Computed values

Q: What does r²SCAN give for CuV$_2$Ti (space group No. 99)?
A: The density ρ is 6.427 g/cm3, the mean NN distance is 2.581 angstrom, the lattice parameter a is 3.063 angstrom, the unit-cell parameter c is 5.874 angstrom and the mean distance between the vanadium site and the 14 closest atoms is 2.772 angstrom.

Task: estimate the r²SCAN result for CaCu2Si2 (space group I4/mmm).
Answer: density ρ 4.609 g/cm3, mean NN distance 2.525 angstrom, lattice parameter a 4.045 angstrom, unit-cell parameter c 9.836 angstrom and mean distance between the copper site and the 4 closest atoms 2.389 angstrom
In the lab, it shows a = 4.04, c = 10 Å.

Task: estimate the r²SCAN+rVV10 result for PbAsSe (space group No. 52).
Answer: density ρ 6.890 g/cm3, mean NN distance 2.655 angstrom, lattice parameter a 7.167 angstrom, b-axis lattice constant 9.650 angstrom, unit-cell parameter c 10.07 angstrom and mean distance between the lead site and the 4 closest atoms 2.973 angstrom

Task: estimate the r²SCAN result for Ru$_2$ScAs$_2$ (space group No. 139).
Answer: density ρ 7.890 g/cm3, mean NN distance 2.553 angstrom, lattice parameter a 4.129 angstrom, unit-cell parameter c 9.802 angstrom and mean distance between the arsenic site and the 5 closest atoms 2.411 angstrom

Q: What does PBEsol give for Bi$_2$Ag$_2$CuFr$_3$ (space group No. 2) (P-1 order with 67% unlike pairs)?
A: The density ρ is 7.567 g/cm3 and the mean NN distance is 3.134 angstrom.

Task: estimate the PBEsol result for La3Cu4Ge4 (space group I-43m).
Answer: density ρ 7.408 g/cm3, mean NN distance 2.580 angstrom, lattice parameter a 7.554 angstrom and mean distance between the germanium site and the 4 closest atoms 2.470 angstrom

Q: What does r²SCAN give for Cu$_8$Ta (space group No. 139)?
A: The density ρ is 10.25 g/cm3, the mean NN distance is 2.475 angstrom, the lattice parameter a is 9.064 angstrom, the unit-cell parameter c is 2.719 angstrom and the mean distance between the copper site and the 10 closest atoms is 2.563 angstrom.

Q: What does r²SCAN give for Sr2Au3AlGa4 (space group P-4m2)?
A: The density ρ is 8.418 g/cm3, the mean NN distance is 2.755 angstrom, the lattice parameter a is 4.403 angstrom, the unit-cell parameter c is 10.91 angstrom and the mean first-shell distance at the Ga site is 2.624 angstrom.